Simulation summary

| Crystal | Space group | Case | Method | Calculated electronic band gap [eV] | measured |
|---|---|---|---|---|---|
| trigonal ordered Ga0.5Sc0.5N | No. 156 | on the lattice of GaAlN2 | LDA | 3.09 | - |
| zincblende cadmium telluride | No. 216 | at 4 GPa | r2SCAN | 1.44 | CdTe (F-43m) at ambient pressure: band gap = 1.5 eV (bulk) |
| MgAgAs-type PtLuSb | - | - | HSE06 | 0.61 | - |
| fluorite-type strontium chloride | No. 225 | +1% biaxial strain in the (110) plane, other dimensions held | GW (G0W0@PBE) | 7.67 | unstrained SrCl2 (Fm-3m): band gap = 7.5 eV (Cl K and L2) |
| rhombohedral AlBP2 | No. 160 | +1% uniaxial strain along [11-20] | HSE06 | 1.13 | - |
| zincblende aluminium phosphide | - | at 3 GPa | GW (G0W0@PBEsol) | 2.22 | AlP (F-43m) at ambient pressure: band gap = 2.5 eV (300 K) |
| hexagonal AuYO2 | No. 194 | - | HSE06 | 3.65 | - |
| tetragonal zirconium oxide | - | - | HSEsol | 5.68 | band gap = 5.8 eV (tetragonal) |
| wurtzite zinc(II) sulfide | - | +0.8% uniaxial strain along [0001] | HSE06@PBE | 3.43 | unstrained ZnS (2H, P63mc): band gap = 3.91 eV (2 K, gap at Gamma) |
| rocksalt silver(I) bromide | No. 225 | at 6 GPa | PBE | 0.65 | AgBr (Fm-3m) at ambient pressure: band gap = 2.71 eV (single crystal, indirect, cryogenic temperature) |
| CsCl-type CdLa | - | - | revTPSS | 0.00 | - |
| α-beryllia | - | at 10 GPa | SCAN | 9.06 | BeO (wurtzite, P63mc) at ambient pressure: band gap = 10.5 eV (approximate value) |
| rutile GeO2 | P42/mnm | +1.5% biaxial strain in the (001) plane, other dimensions held | HSE06@PBE | 3.09 | unstrained GeO2 (rutile, P42/mnm): band gap = 4.68 eV (10 K, optical absorption) |
| low quartz (silicon dioxide) | - | +2% biaxial strain in the (0001) plane, other dimensions held | PBEsol | 5.60 | unstrained SiO2 (quartz, P3121): band gap = 9.0 eV (approximate) |
| cubic nickel hydride | No. 225 | - | HSEsol | 0.00 | - |
| otavite (cadmium carbonate) | - | +0.75% uniaxial strain along [0001] | MS2 | 3.19 | - |
| brucite (MgH2O2) | - | - | PBE+D3(BJ) | 4.58 | - |
| tetragonal ZnCd2Se3 | No. 119 | - | LDA | 0.73 | ZnCd2Se3 (alloy, P63mc): band gap = 1.99 eV (295 K, photoluminescence) |
| double perovskite YNaCs2Br6 | - | - | HSE06@PBE | 5.62 | - |
| anatase hafnium dioxide | - | - | GW (G0W0@PBE) | 6.35 | HfO2 (phase not stated): band gap = 5.6 eV (approximate, gate dielectric) |
| In3AlN4 | P3m1 | - | PBEsol | 0.22 | - |
| rocksalt barium selenide | - | - | GW (G0W0@PBE) | 3.03 | band gap = 3.58 eV |
| rhombohedral ZnCdSSe | No. 160 | on the lattice of HgZnSSe | r²SCAN+rVV10 | 1.06 | Cd0.5Zn0.5S0.5Se0.5 (wurtzite, P63mc): band gap = 2.43 eV (film, 300 K, optical transmission) |
| wurtzite cadmium selenide | No. 186 | -2% biaxial strain in the (0001) plane | r²SCAN+rVV10 | 1.04 | unstrained CdSe (hexagonal, P63mc): band gap = 1.74 eV |